{"compound": "lithium scandium oxide LiScO2", "space_group": "No. 62", "method": "SevenNet-0 (machine-learned potential)", "remark": "without LO-TO splitting", "highest-frequency Γ mode without LO–TO splitting [cm-1]": 653}
{"compound": "rock-salt HfN", "space_group": "No. 225", "method": "rev-vdW-DF2", "remark": "without LO-TO splitting", "highest-frequency Γ mode without LO–TO splitting [cm-1]": 502}
{"compound": "NaCl-type CsCl", "method": "PBE", "remark": "without LO-TO splitting", "highest-frequency Γ mode without LO–TO splitting [cm-1]": 88, "experiment": "CsCl (Pm-3m): highest zone-centre phonon 101 cm⁻¹ (film, far-infrared transmission)"}
{"compound": "LiNO3", "space_group": "No. 167", "method": "PBEsol", "remark": "without LO-TO splitting", "highest-frequency Γ mode without LO–TO splitting [cm-1]": 1409, "experiment": "highest zone-centre phonon 1385 cm⁻¹ (single crystal, polarized Raman spectroscopy)"}
{"compound": "indium aluminum phosphide InAl2P3", "space_group": "No. 156", "method": "PBEsol", "remark": "without LO-TO splitting", "highest-frequency Γ mode without LO–TO splitting [cm-1]": 437}
{"compound": "InTe", "space_group": "P63/mmc", "method": "PET-OMat-S+D3(BJ) (machine-learned potential)", "remark": "without LO-TO splitting", "highest-frequency Γ mode without LO–TO splitting [cm-1]": 202}
{"compound": "HfMn5O6", "space_group": "P-6", "method": "PET-OMat-S (machine-learned potential)", "remark": "not the ground state; without LO-TO splitting", "highest-frequency Γ mode without LO–TO splitting [cm-1]": 550}
{"compound": "tantalum oxide Ta2O5", "space_group": "No. 65", "system": "under 2.5 GPa", "method": "PET-MAD-S 1.6 (machine-learned potential)", "remark": "without LO-TO splitting", "highest-frequency Γ mode without LO–TO splitting [cm-1]": 840}
{"compound": "ordered Ta1.5Nb1.5C2", "space_group": "No. 156", "method": "MACE-MPA-0 (machine-learned potential)", "remark": "without LO-TO splitting", "highest-frequency Γ mode without LO–TO splitting [cm-1]": 616}
{"compound": "iron nickel telluride FeNiTe2", "space_group": "No. 164", "method": "PBEsol", "remark": "without LO-TO splitting", "highest-frequency Γ mode without LO–TO splitting [cm-1]": 229}
{"compound": "dhcp Co", "space_group": "No. 194", "method": "PET-OMat-S (machine-learned potential)", "remark": "without LO-TO splitting", "highest-frequency Γ mode without LO–TO splitting [cm-1]": 258}
{"compound": "cadmium zinc telluride CdZn2Te3", "space_group": "No. 119", "system": "under +4.5% shear between [001] and [110]", "method": "LDA", "remark": "without LO-TO splitting", "highest-frequency Γ mode without LO–TO splitting [cm-1]": 205}